MgFeNi2C (space group #123), under uniaxial strain of -1% in the [100] direction; r²SCAN; density of states N(E) averaged over approximately E_F ± 0.2 eV 0.557 states/eV per atom; spin polarization ratio near the Fermi energy 14.30 %; largest atomic spin magnetic moment 2.396 Bohr magnetons
RbAuS (space group #187), using the RbAgS cell parameters; HSE; density of states N(E) averaged over approximately E_F ± 0.2 eV 0.040 states/eV per atom
AgCuIn2 (space group #139); r²SCAN-L; density of states N(E) averaged over approximately E_F ± 0.2 eV 0.342 states/eV per atom; mean Fermi velocity ⟨v_F⟩ 10.78 10⁵ m/s
MnP-type IrSi; rSCAN; density of states N(E) averaged over approximately E_F ± 0.2 eV 0.411 states/eV per atom
HfMoSn (space group #139); HSE; density of states N(E) averaged over approximately E_F ± 0.2 eV 0.455 states/eV per atom
ZrTiPbO2 (space group #63); optB88-vdW; density of states N(E) averaged over approximately E_F ± 0.2 eV 0.623 states/eV per atom; spin polarization ratio near the Fermi energy 32.74 %; largest atomic spin magnetic moment 0.591 Bohr magnetons
AuAg2Zn (space group P4/mmm); HSE; density of states N(E) averaged over approximately E_F ± 0.2 eV 0.236 states/eV per atom; mean Fermi velocity ⟨v_F⟩ 13.46 10⁵ m/s; G_Hill 31.38 GPa; polycrystalline Young's modulus (Hill) 85.63 GPa; elastic stiffness constant C11 128.7 GPa; elastic stiffness constant C12 102.9 GPa
L10 CoPt, under uniaxial strain of +1% in the [001] direction; revTPSS; density of states N(E) averaged over approximately E_F ± 0.2 eV 0.909 states/eV per atom; mean Fermi velocity ⟨v_F⟩ 4.328 10⁵ m/s; spin polarization ratio near the Fermi energy -58.28 %; largest atomic spin magnetic moment 1.922 Bohr magnetons; E(ε) − E(0) 0.926 meV per atom; uniaxial stress (tension positive) 2.326 GPa; vs measured: CoPt (P4/mmm): ordered moment 1.7 μB (for Co, on a powder)
EuGe2-type BaSi2, (0001) biaxial strain, ε_∥ = +1.5%, ε_⊥ = 0; r²SCAN+D3(BJ); density of states N(E) averaged over approximately E_F ± 0.2 eV 0.311 states/eV per atom; mean Fermi velocity ⟨v_F⟩ 5.740 10⁵ m/s; E(ε) − E(0) 5.387 meV per atom; average in-plane stress (σ_xx + σ_yy)/2 (tensile > 0) 2.176 GPa
TiIrCu4 (space group #216); HSE12; density of states N(E) averaged over approximately E_F ± 0.2 eV 0.616 states/eV per atom
V4InZnC2 (space group #187); HSE; density of states N(E) averaged over approximately E_F ± 0.2 eV 0.320 states/eV per atom
Y3AlN (space group #221); HSE; density of states N(E) averaged over approximately E_F ± 0.2 eV 0.352 states/eV per atom; G_Hill 73.68 GPa; polycrystalline Young's modulus (Hill) 175.3 GPa; elastic stiffness constant C11 195.2 GPa; elastic stiffness constant C12 43.51 GPa; elastic stiffness constant C44 72.29 GPa
V3Au2 (space group I4/mmm); GGA-PBEsol; density of states N(E) averaged over approximately E_F ± 0.2 eV 0.770 states/eV per atom; G_Hill 54.28 GPa; polycrystalline Young's modulus (Hill) 148.9 GPa; elastic stiffness constant C11 261.1 GPa; elastic stiffness constant C12 151.2 GPa; elastic stiffness constant C13 173.7 GPa
TiZn2Al (space group P4/mmm); r²SCAN+SOC; density of states N(E) averaged over approximately E_F ± 0.2 eV 0.360 states/eV per atom; mean Fermi velocity ⟨v_F⟩ 5.485 10⁵ m/s
Cu (space group #225), under uniaxial strain of +2% in the [001] direction; r²SCAN+D3(BJ)-ATM; density of states N(E) averaged over approximately E_F ± 0.2 eV 0.284 states/eV per atom; mean Fermi velocity ⟨v_F⟩ 11.43 10⁵ m/s; unscreened plasma energy averaged over polarisation directions 9.307 eV; Drude ħω_p (ab-plane component) 9.300 eV; ħω_p,c 9.321 eV; (ρλ)_avg over directions 6.531 10⁻¹⁶ Ω m²; vs measured: unstrained Cu (Fm-3m): plasma energy 8.7 eV (Drude fit with constant interband permittivity), plasma energy 8.4 eV (300 K, infrared Drude fit)
ordered HfGa0.5Al0.5 (space group #225); GGA-PBEsol; density of states N(E) averaged over approximately E_F ± 0.2 eV 1.048 states/eV per atom; mean Fermi velocity ⟨v_F⟩ 4.371 10⁵ m/s
CaAlF6 (space group #225), under uniaxial strain of +0.75% in the [111] direction; r²SCAN; density of states N(E) averaged over approximately E_F ± 0.2 eV 1.405 states/eV per atom; E(ε) − E(0) 0.058 meV per atom; uniaxial stress (tension positive) 0.147 GPa
PdPtAgAl (space group #139); GGA-PBEsol; density of states N(E) averaged over approximately E_F ± 0.2 eV 0.261 states/eV per atom; G_Hill 62.88 GPa; polycrystalline Young's modulus (Hill) 168.3 GPa; elastic stiffness constant C11 241.4 GPa; elastic stiffness constant C12 139.0 GPa; elastic stiffness constant C13 145.1 GPa
ZrIn2Al (space group #139), using the ZrIn2Ga cell parameters; r²SCAN; density of states N(E) averaged over approximately E_F ± 0.2 eV 0.299 states/eV per atom; mean Fermi velocity ⟨v_F⟩ 7.186 10⁵ m/s; unscreened plasma energy averaged over polarisation directions 4.753 eV; Drude ħω_p (ab-plane component) 4.898 eV; ħω_p,c 4.451 eV; (ρλ)_avg over directions 18.06 10⁻¹⁶ Ω m²
NiB (space group Pnma); r²SCAN; density of states N(E) averaged over approximately E_F ± 0.2 eV 0.374 states/eV per atom
AlB (space group #166), using the MgB cell parameters; vdW-DF-cx; density of states N(E) averaged over approximately E_F ± 0.2 eV 0.222 states/eV per atom; mean Fermi velocity ⟨v_F⟩ 12.43 10⁵ m/s
YRuP (space group #189); r²SCAN; density of states N(E) averaged over approximately E_F ± 0.2 eV 0.271 states/eV per atom
InB3P2As2 (space group #156); rMS-RPBEl; density of states N(E) averaged over approximately E_F ± 0.2 eV 0.161 states/eV per atom
ordered SrMgSi0.5Ge0.5 (space group #99); r²SCAN; density of states N(E) averaged over approximately E_F ± 0.2 eV 0.046 states/eV per atom